| Compound | Symmetry | System | measured | Functional | Volume [Å^3/atom] |
|---|---|---|---|---|---|
| WRuAg2 | I-4m2 | - | - | DFT-HSE06 | 15 |
| monoclinic K2SnCl2I4 | No. 12 | - | - | DFT-HSE06 | 39 |
| orthorhombic Ni2CuAl3 | No. 65 | at 5 GPa | - | DFT-HSE06 | 12 |
| rhombohedral PtAu | No. 166 | - | - | DFT-HSE06 | 16 |
| monoclinic IrSi | No. 14 | - | IrSi (Pnma): volume = 13.99 Å³/atom (diffraction) | DFT-r2SCAN | 14 |
| Ag2HgSiS3Se | Cm | - | - | r2SCAN+D3(BJ)-ATM | 23 |
| orthorhombic ScCoIr2B2 | No. 66 | +2% biaxial strain in the (010) plane | - | PET-OMat-S (machine-learned potential) | 13 |
| Pt2CuAs | Fm-3m | - | - | DFT-HSE06 | 15 |
| cubic Ta3NbCo4Ge4 | No. 215 | -0.5% uniaxial strain along [110] | - | r2SCAN+rVV10 | 15 |
| monoclinic Be3Hg2Se3Te2 | No. 8 | - | - | DFT-r2SCAN | 24 |
| monoclinic YPb2SbO6 | No. 12 | - | YPb2SbO6 (C2/c): volume = 14.33 Å³/atom (300 K, diffraction) | SevenNet-0 (machine-learned potential) | 15 |
| tetragonal Mn3Si | No. 123 | - | Mn3Si (Fm-3m): volume = 11.71 Å³/atom (diffraction) | MACE-MPA-0 (machine-learned potential) | 11 |